Computed values

formula  symmetry  case  expt.  method  remark  result
monoclinic BiCdRbBr2Cl4  C2  -  -  HSE06  -  Br–neighbour distance averaged over the 2 closest atoms 2.828 angstrom; Cl–neighbour distance averaged over the 2 closest atoms 2.693 angstrom
tetragonal CdF2  P4_2/mnm  -  CdF2 (Fm-3m): band gap = 7.8 eV (an indirect gap, at an unstated temperature)  HSEsol+SOC  -  calculated bandgap 4.82 eV
monoclinic CoSi  P2_1/c  Mn_Co, 1 in 16  -  r²SCAN+rVV10  -  density of states N(E) averaged over approximately EF ± 0.4 eV 0.251 states/eV per atom; spin polarization P close to the Fermi level -20.65 %; net μ_spin per cell 1.702 μB; largest on-site spin moment 1.033 μB
PdCoLaP2  -  (110)-cut slab, about 8 Å thick ({100} on the underlying tetragonal axes), with Fe for the outermost Co  -  r2SCAN  doubtful  workfunction 3.87 eV
orthorhombic SnZrS4  Pmc2_1  nanosheet, 2 layers  -  LDA  -  ionization energy 6.69 eV
tetragonal Mg4BaGe3  P4/mmm  neutral Ge_i, 32-atom cell  -  r2SCAN  -  maximum host-atom displacement 0.095 angstrom
monoclinic Al5NAs4  Cm  -  -  HISS  -  calculated bandgap 1.70 eV
(10-10)-oriented hexagonal IrZrP surface  P-62m  5.5 Å film  -  r²SCAN+SOC  doubtful: it includes the strain energy of another functional's geometry  surface energy per unit area 2.14 J m-2
cubic Mn12Si3Ge  Pm-3m  -  -  MACE-MPA-0 (machine-learned potential)  -  ΔHf -0.26 eV per atom
trigonal Sn6GeSi5  P3m1  neutral F_i, 36-atom cell  -  r²SCAN+rVV10  -  calculated E_gap (HOMO-LUMO) 0.000 eV
(100)-oriented tetragonal AgPd2Sc2 surface  P4/mbm  7.3 Å film  -  r2SCAN  doubtful  density of states N(E) averaged over approximately EF ± 0.2 eV 0.904 states/eV per atom
(10-10)-oriented hexagonal Mn2Ge surface  P6_3/mmc  14.2 Å film  -  HISS  -  calculated bandgap 0.00 eV
GeSe  -  nanosheet  -  LDA  doubtful  ionization energy 5.82 eV
Ag2CuIn4  C2/m  (001) surface, 5.4 Å film  -  PET-MAD-S 1.6 (machine-learned potential)  -  surface energy per unit area 0.71 J m-2
tetragonal Cu4Pd5  I4/mmm  -  -  HSE06  -  calculated bandgap 0.00 eV
monoclinic Mo2WNbC2  P2_1  -  -  SOGGA  -  density of states N(E) averaged over approximately EF ± 0.4 eV 0.498 states/eV per atom